{"compound": "LuCuCoP2", "space_group": "I-4m2", "method": "PBEsol", "density [g/cm³]": 8.869, "mean distance to the nearest neighbour [Å]": 2.382, "lattice constant a [Å]": 3.767, "lattice constant c [Å]": 9.482, "mean distance from the Lu site to its 16 nearest neighbours [Å]": 2.961}
{"compound": "SrLa₃Mg₄", "space_group": "I4₁/amd, No. 141", "method": "PBEsol", "density of states within about 0.4 eV of the Fermi level [states/eV per atom]": 1.039, "energy relative to the P4/mmm order [meV/atom]": -1.346}
{"compound": "BaNiPdP₄", "space_group": "I-4m2, No. 119", "system": "uniaxial [100] strain of -1%", "method": "r²SCAN+rVV10", "density of states within about 0.2 eV of the Fermi level [states/eV per atom]": 0.335, "energy relative to the unstrained cell [meV/atom]": -0.272, "uniaxial stress, positive in tension [GPa]": 0.133}
{"compound": "Ir₃CuAl₆", "space_group": "P3m1, No. 156", "method": "rMS-RPBEl", "remark": "doubtful: it includes the strain energy of another functional's geometry", "formation energy [eV/atom]": -0.68}
{"compound": "Y₃Cu₃AlIn₂", "space_group": "Ama2, No. 40", "method": "r2SCAN", "density [g/cm³]": 6.481, "mean distance to the nearest neighbour [Å]": 2.770, "lattice constant a [Å]": 7.846, "lattice constant b [Å]": 12.67, "lattice constant c [Å]": 7.362}
{"compound": "Y₆AlN₇", "space_group": "I4/mmm, No. 139", "method": "r2SCAN", "hole mass (harmonic mean over directions) [m_e]": 0.420}
{"compound": "2H-gallium(II) sulfide", "method": "LDA", "calculated band gap [eV]": 1.56, "experiment": "band gap 2.53 eV (beta polytype, hexagonal, 300 K, photomodulated reflectance)"}
{"compound": "SbAlPAs", "space_group": "I4₁md, No. 109", "method": "PET-MAD-S 1.6 (machine-learned potential)", "volume [Å³/atom]": 20.3}